At the DFT (r2SCAN) level, tetragonal ThCu2Sn2 (P4/nmm) (biaxially strained by +2% in the (001) plane, cell otherwise fixed) shows a mean distance to the nearest neighbour of 2.742 Å and a longest distance from Th to its first shell of neighbours of 3.579 Å. At the DFT (PBEsol) level, Mn3NiN (P-4m2) (+2.4% biaxial strain in the (001) plane) shows a volume of 11 Å³/atom. In the lab, unstrained Mn3NiN (Pm-3m) shows a volume of 11.74 Å³/atom (diffraction). At the DFT (PBE) level, rhombohedral Sn2Ge5Si (R3m) (remark: doubtful) shows a density of states within about 0.2 eV of the Fermi level of 0.062 states/eV per atom. At the DFT (PBEsol) level, monoclinic WMoGe2Si2 (Cm) shows a density of states within about 0.2 eV of the Fermi level of 0.143 states/eV per atom. At the DFT (PBEsol) level, orthorhombic FePt2Ni (Pmmm) (uniaxially strained by +2.4% along [001]) shows a volume of 13 Å³/atom. At the MACE-MPA-0 (machine-learned potential) level, orthorhombic Ba2ZrTiO6 (Pmm2) ((001) biaxial strain, ε = -1.5%) shows an energy relative to the unstrained cell of 6.172 meV/atom and a mean in-plane stress, positive in tension of -4.575 GPa. At the DFT (LDA) level, hexagonal NbSnS2Se2 (P-6m2) (remark: doubtful: it includes the strain energy of another functional's geometry) shows a formation energy of -0.6 eV/atom. At the DFT (LDA) level, monoclinic YScTa2O8 (P2) (uniaxially strained by -0.75% along [100]) (remark: doubtful) shows an electron effective mass of 3.27 m_e. According to AM05, hexagonal CoNi4Cu5 (P-6m2) ((0001) biaxial strain, ε = -1.5%) has a density of states within about 0.2 eV of the Fermi level of 0.918 states/eV per atom, a spin polarisation near the Fermi level of -24.08 % and a largest spin moment on one atom of 1.505 μB. According to DFT (PBE), palladium (Pd) has a density of states within about 0.2 eV of the Fermi level of 2.243 states/eV per atom, a mean Fermi velocity of 2.750 10⁵ m/s, a shear modulus (Hill average) of 45.71 GPa, a Young's modulus (Hill average) of 125.8 GPa, an elastic constant C11 of 201.8 GPa and an elastic constant C12 of 152.7 GPa. Experimentally, Pd (Fm-3m) has a shear modulus of 46.15 GPa (cubic, 298 K), a Young's modulus of 121 GPa (isotropic mean value), a C11 of 227.1 GPa (single crystal, 300 K) and a C12 of 176 GPa (fcc, 298 K). According to PBE+U, monoclinic Co2MnO5 (C2/c) has a formation energy of -1.4 eV/atom. According to DFT (PBE), a freestanding sheet of CdHgBr4 (+0.8% in-plane uniaxial strain perpendicular to the shortest lattice vector) has an electron effective mass of 0.48 m_e. According to WC, monoclinic Sr2ZrRuO6 (C2/m) (uniaxially strained by -1.6% along [001]) has a density of states within about 0.2 eV of the Fermi level of 0.268 states/eV per atom, a spin polarisation near the Fermi level of -95.06 % and a largest spin moment on one atom of 1.318 μB. According to DFT (PBE), tetragonal Mn5CuSb2 (I4/mcm) has a lattice constant a of 9.936 Å and a lattice constant c of 5.016 Å. At the DFT (PBE) level, monoclinic Ag11CuSn4 (Pm) shows a lattice constant a of 5.218 Å, a lattice constant b of 4.795 Å, a lattice constant c of 12.18 Å, a density of 9.403 g/cm³, a mean distance to the nearest neighbour of 2.939 Å and a β of the conventional cell of 90.17 °. According to DFT (PBEsol), rhombohedral Tl2ClBr (R-3m) has a shear modulus (Hill average) of 7.44 GPa, a Young's modulus (Hill average) of 20.07 GPa, an elastic constant C11 of 32.32 GPa, an elastic constant C12 of 14.46 GPa and an elastic constant C13 of 20.02 GPa. According to DFT (PBE), orthorhombic V3Mn2Ga6 (Pmmn) has a largest spin moment on one atom of 2.450 μB. According to DFT (LDA), monoclinic In4AlGaSe3S3 (Cm) ((001) biaxial strain, ε = -1%) (remark: doubtful) has an electron effective mass of 0.24 m_e. According to DFT (PBEsol), tetragonal MoAl3 (I4/mmm) (+1.6% [110] uniaxial strain, lateral dimensions fixed) has a mean distance to the nearest neighbour of 2.670 Å, a shortest distance from Mo to its first shell of neighbours of 2.670 Å and a longest distance from Mo to its first shell of neighbours of 2.819 Å. At the MEAM (force field) level, rock-salt NbC (Fm-3m) (-2.4% biaxial strain in the (001) plane) shows a volume of 12 Å³/atom. Experimentally, unstrained NbC (Fm-3m) has a volume of 11.16 Å³/atom (diffraction). According to rVV10, SnSe (Cmcm) (-1.5% uniaxial strain along [100], other dimensions held) has an electron effective mass of 0.23 m_e. According to MACE-MPA-0 (machine-learned potential), GeSb2Se2Te2 (Imm2) has a volume of 31 Å³/atom. At the DFT (r2SCAN) level, B1 sodium fluoride shows a density of 2.899 g/cm³, a mean distance to the nearest neighbour of 2.291 Å, a lattice constant a of 4.582 Å and a mean distance from the F site to its 6 nearest neighbours of 2.291 Å. When it is measured, the density is 2.79 g/cm³ (villiaumite, cubic) and a = 4.62 Å (298 K). At the HSE06@PBE level, tetragonal CsKPb2Cl6 (P4/mmm) shows a computed band gap of 2.5 eV.